Calculations on Pb2SnSiAs4 (space group I-4) with r²SCAN yield a calculated direct gap E_g,dir of 0.521 eV.
Calculations on AlBrI2 (space group P-1) (at 4 GPa) with GW (G0W0 from HSE06) yield a calculated direct gap E_g,dir of 4.744 eV.
With HSE06, we obtain for Li3VO4 (space group P2/c) (-3% uniaxial strain parallel to [010]) a calculated direct gap E_g,dir of 3.912 eV, a strain-induced change in total energy of 4.542 meV/atom and a longitudinal stress in uniaxial tension (+) or compression (−) of -5.655 GPa. When unstrained Li3VO4 (Pmn21) is measured, the optical gap is 3.87 eV (single crystal, UV-visible transmission edge).
Calculations on SrAg2S2 (space group I41/amd) with r²SCAN yield a calculated direct gap E_g,dir of 2.473 eV.
With AK13, we obtain for HgPbTe2 (space group P-4m2) a calculated direct gap E_g,dir of 1.216 eV.
With r2SCAN0, we obtain for ScSb3Se4TeS (space group Pm) (under 1.5 GPa pressure) a calculated direct gap E_g,dir of 1.548 eV.
With r2SCAN+rVV10, we obtain for Ga2AsPO6 (space group R3m) a calculated direct gap E_g,dir of 3.241 eV.
Calculations on Sn2S3Se (space group P-1) (ε_biax = -3.6% in the (001) plane) with HSE06+D3(BJ) yield a calculated direct gap E_g,dir of 1.281 eV.